First-principles data

With DFT-LDA, we obtain for a MgSc2Hf(10-10) slab (space group R-3m, #166) (5.5 Å thick film) an E_vac − E_F of 2.98 eV.
With DFT (r2SCAN), we obtain for Cd4HgS2Se3 (space group Cm) an avg. distance from Cd to its 4 NNs of 2.616 angstrom and an avg. distance from Hg to its 4 NNs of 2.631 angstrom.
Calculations on La3PSe2 (space group Immm, #71) with PET-OMat-S (machine-learned potential) yield a softest optical mode frequency at q = 0 (negative if unstable) of 73.30 cm^-1.
With DFT (r2SCAN), we obtain for a hexagonal close-packed Sn(11-20) slab (10.1 Å thick film) a γ_surf of 0.33 J/m2. In the lab, Sn (I41/amd) shows a mean surface energy of 0.685 J/m² (in Sn vapour, wire stretching).
Calculations on Mn substituting for Ti (15-fold site) in Ti5Sn3 (space group P63/mcm) (1 in 20) with DFT (PBEsol) yield a cell parameter a of 7.980 angstrom, a c of 5.376 angstrom, an avg. dopant–NN distance (15 neighbors) of 3.171 angstrom and an atomic volume change ΔΩ/Ω_0 of -0.316 %.
With v2-sregTM, we obtain for PbSi2C3 (space group P3m1, #156) a calculated energy of the lowest unoccupied state relative to the highest occupied state of 0.089 eV.
Calculations on InSeO3F (space group P-1, #2) with DFT (PBEsol) yield a softest optical mode frequency at q = 0 (negative if unstable) of 64.67 cm^-1.
Calculations on a neutral Sb vacancy (site 2 of 2) in BiInSb2Te6 (space group P1) (30-atom cell, from the pure elements) with HSE06+D3(BJ) (remark: doubtful: it includes the strain energy of another functional's geometry) yield an E_form of 2.79 eV.
Calculations on HfV2WN2 (space group P4mm) with MACE-MPA-0 (machine-learned potential) (remark: without LO-TO splitting) yield an ω_max(Γ) of 613 cm^-1.
With MGGAC, we obtain for a USb(110) slab (space group Pm-3m, #221) (7.8 Å thick film) an electronic DOS in a window of about ±0.2 eV centered on the Fermi energy of 0.545 states/eV per atom, a spin polarisation in the vicinity of the Fermi level of 54.34 % and a largest single-site spin moment (m_max) of 2.900 μB.
Calculations on a neutral magnesium vacancy (V_Mg) (14-fold site) in Mg4Pd3Au (space group R-3m, #166) (periodic cell with 32 atoms) with HISS yield an electronic DOS in a window of about ±0.4 eV centered on the Fermi energy of 0.277 states/eV per atom.
With r2SCAN0, we obtain for Mg3MoO6 (space group R-3, #148) a calculated widest band gap in the vicinity of the Fermi level of 4.830 eV and a calculated energy of the lowest unoccupied state relative to the highest occupied state of 4.830 eV.
With MACE-MPA-0 (machine-learned potential), we obtain for a nickel atom occupying a silicon lattice site (Ni_Si) (4-fold site) in Sr2MgAu4Si3 (space group P-4m2, #115) (1 of 12 replaced) a substitution energy of 0.88 eV.
Calculations on ScGe (space group P21/m, #11) with MACE-MPA-0 (machine-learned potential) yield an average volume per atom of 19.2 Å³/atom.
With DFT (r2SCAN), we obtain for a MnFe2Ni3(100) slab (space group P4/nmm, #129) (5.2 Å thick film) a γ_surf of 2.25 J/m2.
With DFT (PBEsol), we obtain for CaPtZn3 (space group Cmcm, #63) a bulk modulus of 80 GPa.
With DFT (r2SCAN), we obtain for FeRh2Ge (space group I4/mmm, #139) a softest optical mode frequency at q = 0 (negative if unstable) of 102.2 cm^-1.
With MACE-MPA-0 (machine-learned potential), we obtain for LiAlO2 (space group I41/amd, #141) an average volume per atom of 8.1 Å³/atom. As measured, LiAlO2 (P41212) has a volume of 10.52 Å³/atom (diffraction).
With hybrid DFT (HSE06), we obtain for a film with its surfaces parallel to the (100) planes of Pt2Al (around 11 angstroms thick, outermost platinum swapped out for iridium) a calculated energy gap of 0.00 eV.
With DFT-LDA, we obtain for Y substituting for Ba (site 1 of 2) in 6H-BaRuO3 (space group P63/mmc) (1 in 6) an electronic DOS in a window of about ±0.4 eV centered on the Fermi energy of 0.636 states/eV per atom.
Calculations on a BaOsFeO6(11-20) slab (space group P312, #149) (7.6 Å thick film) with DFT (PBEsol) yield a γ_surf of 0.74 J/m2.
Calculations on a Cd2HgS3(100) slab (space group Cmc21, #36) (6.2 Å thick film) with DFT (r2SCAN) yield an ionization potential (IP) of 6.10 eV.
Calculations on the (010) surface of Ba4SrAu (space group P21/m) (12.5 Å film) with DFT (r2SCAN) yield a nearest-neighbor distance averaged over all atoms of 3.425 angstrom, a slab thickness between the outermost nuclei of 11.94 angstrom and a minimum interatomic distance of 3.089 angstrom.
With DFT (r2SCAN), we obtain for ordered InP0.375Sb0.625 (space group Cm, #8) a cell parameter a of 7.728 angstrom, a cell length b of 4.463 angstrom and a c of 29.37 angstrom.